Calculated properties

Task: estimate the PET-MAD-S 1.6 (machine-learned potential) result for GaInNAs (Pmn21).
Answer: lowest ω_opt(Γ) (< 0 if imaginary) 77.13 cm⁻¹

Task: estimate the PBEsol result for SrPdCl6 (R-3m).
Answer: volume 26.9 Å³/atom

Task: estimate the PBEsol result for TaV2C (#63).
Answer: volume 11.6 Å³/atom

Q: What does HSE06 give for In2Al3As3P2 (#44) (P = 8 GPa)?
A: The calculated direct band gap is 1.836 eV.

Q: What does r2SCAN+D3(BJ) give for K2SeS (P63mc)?
A: The m_h* (harmonic average over directions) is 1.017 m0, the highest zone-center phonon frequency of the computed cell is 361.1 cm⁻¹ and the formation energy referenced to the P63/mmc phases of KS and KSe is 8.728 meV atom⁻¹.

Task: estimate the MS1 result for Nb2PdSi2 (Immm).
Answer: volume 15.1 Å³/atom

Task: estimate the MS-B86bl result for BaMg2N2 (#164) (P = 6 GPa).
Answer: calculated direct band gap 1.509 eV

As measured, unstrained Sr2CuO3 (single-chain cuprate, Immm) has a band gap of 1.5 eV.
Task: estimate the PBEsol+DMFT result for distrontium cuprate (#71) (uniaxial strain ∥ [001]: +2%) (remark: doubtful: the run may have ended in a false, metastable or unconverged electronic or spin state).
Answer: calculated VBM–CBM gap 0.00 eV

Task: estimate the PBEsol result for SrPtTe (I41md).
Answer: incompressibility 73 GPa

In the lab, ScPtSb (F-43m) shows a = 6.312 Å (powder).
Q: What does r2SCAN give for half-Heusler ScPtSb?
A: The cell length a is 6.357 Å, the density ρ is 9.357 g cm⁻³, the mean nearest-neighbour distance is 2.752 Å, the shortest Sc nearest-neighbour distance is 2.752 Å and the largest Sc–ligand distance in the first coordination shell is 2.752 Å.

Experiment gives unstrained V3Sn (Pm-3n) a volume of 15.35 Å³/atom (diffraction).
Task: estimate the PBEsol result for A15 V3Sn (uniaxial strain ∥ [110]: -1%).
Answer: volume 14.7 Å³/atom

Q: What does r2SCAN give for Sc2RuPt (P4/mmm) (+3% biaxial strain in the (100) plane, other dimensions held) (remark: doubtful)?
A: The density of electronic states g(E) within roughly 0.2 eV on either side of the Fermi level is 0.226 states/eV per atom and the mean Fermi velocity ⟨v_F⟩ is 5.545 10⁵ m/s.

Task: estimate the PBEsol result for diphosphorus triselenide (#11) (remark: without LO-TO splitting).
Answer: highest Γ-point phonon frequency 360 cm⁻¹

Task: estimate the LDA result for MgLuZn (#189).
Answer: formation energy -0.23 eV atom⁻¹

Q: What does PBEsol give for Fe4Al3 (#139) (uniaxial strain ∥ [001]: +1.5%)?
A: The density of electronic states g(E) within roughly 0.2 eV on either side of the Fermi level is 0.685 states/eV per atom, the spin polarization around the Fermi energy is -17.98 %, the largest on-site spin moment is 2.051 μ_B, the E(ε) − E(0) is 0.485 meV atom⁻¹ and the axial stress under uniaxial loading (tensile positive) is 1.033 GPa.

Task: estimate the PBEsol result for lanthanum tantalate (#88) (ε_biax = +3.6% in the (001) plane, all other strains zero).
Answer: E(ε) − E(0) 31.52 meV atom⁻¹ and direction-averaged in-plane stress σ_ip (positive for tension) 9.119 GPa

Q: What does HSE06 give for YWO4 (Cmmm)?
A: The lowest ω_opt(Γ) (< 0 if imaginary) is 41.95 cm⁻¹.

Q: What does PET-MAD-S 1.6 (machine-learned potential) give for A15 V3Au (-0.8% equibiaxial strain in (110))?
A: The E(ε) − E(0) is 1.309 meV atom⁻¹ and the direction-averaged in-plane stress σ_ip (positive for tension) is -1.869 GPa.

Q: What does HSE06+BSE give for barium metatantalate (#162) (+1.6% equibiaxial strain in (0001))?
A: The binding energy of the lowest zero-momentum exciton is 1.053 eV, the excitation energy of the lowest-lying bright excitonic state is 4.763 eV and the refractive index at 589 nm including excitonic effects is 2.096.

Task: estimate the optB86b-vdW result for CaAgAs (I4/mmm) (on the lattice of CaLiAs).
Answer: density of electronic states g(E) within roughly 0.2 eV on either side of the Fermi level 0.466 states/eV per atom

Task: estimate the r2SCAN+D3(BJ)-ATM result for Y3Al2InN6 (#12).
Answer: calculated VBM–CBM gap 1.48 eV

Task: estimate the r2SCAN result for CaHN (#40).
Answer: volume 11.0 Å³/atom

Q: What does r2SCAN give for FeNiP (#189) (+3.6% shear, axes [11-20] and [0001])?
A: The lowest ω_opt(Γ) (< 0 if imaginary) is 120.0 cm⁻¹.

Task: estimate the HSE06+D3(BJ) result for silver(II) triflate (#2).
Answer: calculated VBM–CBM gap 0.00 eV